{"formula": "GdFe3(BO3)4", "sg": "R32", "xc": "r2SCAN+D3", "bulk modulus [GPa]": 182}
{"formula": "monoclinic lithium trihydrogen selenite", "sg": "Pc", "case": "on the r2SCAN structure", "xc": "LC-ωPBE", "calculated band gap [eV]": 11.46, "measured": "optical gap 4.9 eV (single crystal, 298 K, approximate value, optical absorption edge)"}
{"formula": "tetragonal barium peroxide", "sg": "I4/mmm", "xc": "r2SCANh", "calculated band gap [eV]": 3.50}
{"formula": "goslarite (ZnSO₄·7H₂O)", "xc": "vdW-DF2", "elastic constant C33 [GPa]": 33.3, "elastic constant C44 [GPa]": 11.1, "elastic constant C66 [GPa]": 17.3}
{"formula": "zinc-blende HgSe", "sg": "F-43m", "xc": "BEEF-vdW", "longitudinal speed of sound [km/s]": 2.67, "transverse speed of sound [km/s]": 1.26, "Debye temperature [K]": 130, "measured": "Debye temperature 151 K (from elastic constants, 10 MHz pulse-echo elastic constants)"}
{"formula": "AlB2-type titanium diboride", "sg": "P6/mmm", "xc": "DFT-r2SCAN", "energy of formation [eV per atom]": -1.11, "measured": "formation enthalpy -72.7 kcal/mol (298 K, equilibrium N2 pressure)"}
{"formula": "rock-salt EuSe", "sg": "Fm-3m", "xc": "rVV10", "energy of formation [eV per atom]": -2.05, "measured": "formation enthalpy -450.4 kJ/mol (298 K)"}
{"formula": "half-Heusler MnNiSb", "sg": "F-43m", "xc": "PBE+D3", "energy of formation [eV per atom]": -0.19}
{"formula": "MnP-type cobalt monophosphide", "xc": "BEEF-vdW", "lattice constant a [Å]": 5.085, "lattice constant b [Å]": 3.268, "lattice constant c [Å]": 5.557, "measured": "a = 5.08, b = 3.28, c = 5.59 Å (powder X-ray diffraction, on the paper's own axes)"}
{"formula": "MAX-phase V₂GeC", "xc": "rev-vdW-DF2", "bulk modulus [GPa]": 187, "measured": "bulk modulus 165 GPa (MAX phase)"}
{"formula": "monoclinic tin niobate", "sg": "C2/c", "xc": "vdW-DF-cx", "calculated band gap [eV]": 1.80, "measured": "optical gap 2.3 eV (powder, diffuse reflectance)"}
{"formula": "tetragonal La₅Si₃", "sg": "I4/mcm", "xc": "rVV10", "lattice constant a [Å]": 8.060, "lattice constant c [Å]": 14.027, "measured": "a = 7.95 Å"}